DFT results

We ran r²SCAN+SOC on a neutral Y vacancy (next to 3 Ge and 3 Se) in Y6Ge2Se3S in P-1 (36-atom cell) and found that its density of states within about 0.4 eV of the Fermi level is 0.241 states/eV per atom. We ran r²SCAN on Sn_In in intermetallic SrNi4In2 in I4/mcm (1 out of 8) and found that its density of states within about 0.4 eV of the Fermi level is 0.874 states/eV per atom. We ran vdW-DF3-opt1 on the intermetallic NbRu2NiAl2 (0 1 0) surface in Amm2 (6.3 Å slab) and found that its density of states within about 0.2 eV of the Fermi level is 0.726 states/eV per atom. Experimentally, CaZrSi2O7 (C2) has a volume of 12.38 Å³/atom (diffraction). When gittinsite (CaZrSi2O7) is calculated with PBEsol, the volume is 12.4 Å³ per atom. When Al8P5Bi3 in Pm is calculated with MACE-MPA-0 (machine-learned potential), the elastic Debye temperature is 297.2 K. When intermetallic Zr5Ti4Ir4 in I4/m is calculated with r²SCAN, the volume is 18.8 Å³ per atom. We ran PET-OMat-S (machine-learned potential) on Sb_Au in L12 AuCu3 in Pm-3m (1 out of 8) and found that its substitution energy is 0.60 eV. We ran r²SCAN on Ca4MoW2SeO16 in P2 and found that its hole mass (harmonic mean over directions) is 2.503 m_e and its energy of mixing from Ca2MoWO8 and Ca2WSeO8 in the P2/c structure is -0.740 meV/atom. We ran r²SCAN on LiZn2GaSe4 in I-42m and found that its volume is 22.9 Å³ per atom. We ran HSE06 on SrLa2ZrO6 (strontium lanthanum zirconium oxide) in R3 and found that its lattice constant a is 6.010 Å and its lattice constant c is 15.32 Å. We ran r²SCAN on neutral O_i in orthorhombic perovskite YbCrO3 (40-atom cell, μi = μi(pure element)) (remark: doubtful: it includes the strain energy of another functional's geometry) and found that its formation energy is 2.88 eV. When MgCd2SSe2 in P3m1 is calculated with PBEsol, the formation energy is -0.77 eV per atom.